Within HSE06@PBE, Al$_2$B$_2$N$_3$P (No. 156) is found to have a calculated E$_g$^dir of 2.223 eV. IrRuSi2 (Pmn21) was studied in MACE-MPA-0 (machine-learned potential), where its mean atomic volume equals 14.0 Å³/atom. Within DFT (PBE), a sheet of CdZnCl4 is found to have an ionisation energy of 7.88 eV. Within PET-OMAD-S+D3(BJ) (machine-learned potential), SnSi$_4$C$_5$ (No. 160) (remark: without LO-TO splitting) is found to have a top zone-centre optical mode of 917 cm-1. SnAl$_2$ (No. 139) was studied in DFT-LDA (remark: doubtful), where its DOS near E$_F$ (about ±0.2 eV) equals 0.435 states/eV per atom and its mean Fermi velocity ⟨v$_F$⟩ equals 12.26 10⁵ m/s. Mo$_4$S$_3$Se$_5$ (No. 156) (-0.8% (0001) biaxial strain) was studied in PBE0@PBE, where its calculated E$_g$^dir equals 2.496 eV. Within vdW-DF, Ti$_3$WS$_3$Se$_5$ (No. 6) is found to have a heat of formation of -1.07 eV atom⁻¹. Within PBE+U, AlCuSb$_4$O$_{12}$ (No. 10) (remark: doubtful) is found to have a spin polarization ratio near the Fermi energy of -66.47 %. Within HSE06 hybrid DFT, In$_4$PAs$_3$ (No. 160) (+2.4% uniaxial deformation along [11$\bar{2}$0]) is found to have a calculated energy gap of 0.44 eV. NiCoK$_2$O$_3$ (No. 15) was studied in PBE+U, where its magnetic moment equals 0.00 μB/atom. Within PET-OMat-S (machine-learned potential), γ′-Fe$_4$C (No. 221) (+2% (001) biaxial strain) is found to have a mean atomic volume of 10.9 Å³/atom. Within PET-OMat-S+D3(BJ) (machine-learned potential), ZnMgTe$_2$ (No. 156) is found to have a mean atomic volume of 30.6 Å³/atom. A two-dimensional (2D) nanosheet of Bi$_2$NiTe$_4$ was studied in WC, where its work function φ equals 4.38 eV. V$_2$Ti$_2$Si$_3$Ge (No. 6) was studied in PET-MAD-S 1.6 (machine-learned potential), where its incompressibility equals 150 GPa. V$_4$SnGe$_5$ (No. 82) (using the SnSi$_4$Ge$_5$ cell parameters) was studied in r2SCAN meta-GGA, where its DOS near E$_F$ (about ±0.2 eV) equals 0.617 states/eV per atom. SnS$_2$ (No. 227) was studied in DFT (PBE), where its calculated E$_g$^dir equals 1.265 eV. Experimentally, SnS2 (P-3m1) has a smallest direct gap of 2.88 eV (optical measurement). Within r²SCAN+D4, AgMg2GaSe4 (Pmn21) (+1.2% biaxial strain in the (010) plane) is found to have a mean atomic volume of 25.6 Å³/atom. Within rVV10, PtWS$_4$ (No. 10) (1.5 GPa) is found to have a DOS near E$_F$ (about ±0.2 eV) of 0.485 states/eV per atom. Within PBE+U, Ni$_3$AsF$_{12}$ (No. 229) is found to have a magnetic moment of 0.31 μB/atom. CoFe$_3$B$_4$ (No. 44) (+0.5% uniaxial deformation along [100]) was studied in SCAN, where its calculated energy gap equals 0.00 eV. Within PBE+D3(BJ), Hg2SSe (Cc) (remark: doubtful: it includes the strain energy of another functional's geometry) is found to have an energy relative to the Pmc21 ordering of 2.062 meV atom⁻¹. Within DFT (PBEsol), GaCuOS (No. 156) is found to have a mean atomic volume of 14.8 Å³/atom. Within optB88-vdW, NbTa$_3$S$_{10}$ (No. 99) is found to have a DOS near E$_F$ (about ±0.4 eV) of 0.457 states/eV per atom. Ga2ScBN4 (Pm) (on the lattice of Ga2AlBN4) was studied in vdW-DF, where its calculated energy gap equals 3.12 eV.